First-principles data

We ran WC on trigonal CaMg₂Sb₂ (space group #164) (at 8 GPa) and found that its calculated smallest direct gap is 1.459 eV. We ran BLYP on monoclinic ordered Sn₀.₅Ge₀.₅S₀.₇₅Se₀.₂₅ (space group #8) (remark: doubtful: the gap is so narrow that the bands may be crossed or inverted) and found that its calculated smallest direct gap is 0.156 eV. When rhombohedral Na₂TlInF₆ (space group #146) is calculated with DFT-r2SCAN, the calculated smallest direct gap is 4.687 eV. When hexagonal NaAlAsH (space group #186) (+2% uniaxial strain along [11-20]) is calculated with DFT-HSE06, the calculated smallest direct gap is 3.210 eV. We ran DFT-HSE06 on tetragonal MgAg₂ZrSe₄ (space group #121) and found that its calculated smallest direct gap is 2.568 eV and its hole mass (harmonic mean over directions) is 1.431 m_e. We ran HISS on trigonal Cd₅HgS₄Se₂ (space group #164) (remark: doubtful) and found that its calculated smallest direct gap is 0.794 eV. We ran DFT (LDA) on monoclinic ordered Mg₀.₅Zn₀.₅PbBr₄ (space group #12) (-3% uniaxial strain along [010]) and found that its calculated smallest direct gap is 2.764 eV. We ran DFT-HSE06 on Cu2CdSiTe3Se (space group Cm) and found that its calculated smallest direct gap is 1.222 eV and its hole mass (harmonic mean over directions) is 0.236 m_e. We ran DFT-HSE06 on triclinic Ca₂V₂O₇ (space group #2) (+1% biaxial strain in the (001) plane) and found that its calculated smallest direct gap is 4.545 eV. When unstrained Ca2V2O7 (P-1) is measured, the band gap is 2.67 eV (powder, UV-visible absorption edge). We ran LDA (VWN) on trigonal Cd₃Zn₃S₄Se₂ (space group #156) and found that its calculated smallest direct gap is 0.913 eV. We ran WC on cubic Li₃N (space group #221) (+3% uniaxial strain along [001]) and found that its calculated smallest direct gap is 1.550 eV. When Ag2CdGeS4 (space group I-42m) (on the lattice of Ag2CdSnS4) is calculated with B1WC, the calculated smallest direct gap is 1.414 eV. In the lab, unstrained Ag2CdGeS4 (Pna21) shows a band gap of 2.32 eV (UV/vis/NIR diffuse reflectance). When γ-TeO₂ (-1.2% uniaxial strain along [100]) is calculated with revPBE0, the calculated smallest direct gap is 5.234 eV. In experiments on unstrained TeO2 (alpha-TeO2 (paratellurite), P41212), the smallest direct gap is 3.79 eV (powder, diffuse reflectance spectroscopy). When Ca3PBrI2 (space group Pm) is calculated with DFT-HSE06, the calculated smallest direct gap is 3.086 eV. When CsSbTe2 (space group R3m) is calculated with DFT-HSE06, the calculated smallest direct gap is 1.661 eV. When SnH4 (space group C2/c) (at 8 GPa) is calculated with DFT (LDA), the calculated smallest direct gap is 3.265 eV. We ran r2SCANh on tetragonal AgAlS₂ (space group #115) (at 1 GPa) and found that its calculated smallest direct gap is 2.804 eV. As measured, AgAlS2 (chalcopyrite, I-42d) at ambient pressure has a band gap of 3.13 eV. When Ca2Zn3CdSe4Te2 (space group P1) is calculated with r2SCAN+D3(BJ), the calculated smallest direct gap is 1.804 eV. We ran HLE16 on monoclinic Sb₂OSe₂ (space group #12) and found that its calculated smallest direct gap is 1.426 eV. When anatase TiO₂ (space group #141) is calculated with DFT-HSE06, the calculated smallest direct gap is 4.022 eV. Measurements on it find a smallest direct gap of 3.98 eV (anatase, experiment quoted from earlier work). When tetragonal ordered Ge₀.₅Si₀.₅O₂ (space group #109) is calculated with DFT-HSE06, the calculated smallest direct gap is 5.290 eV. We ran RS-DDH on monoclinic MgBe₂S₃ (space group #9) and found that its calculated smallest direct gap is 4.780 eV. When triclinic ordered RuAl₀.₇₅In₂.₂₅ (space group #1) (+1.2% biaxial strain in the (001) plane) is calculated with DFT-HSE06, the calculated smallest direct gap is 0.960 eV. We ran HLE17 on trigonal Ti₂SnPtS₈ (space group #156) and found that its calculated smallest direct gap is 0.519 eV.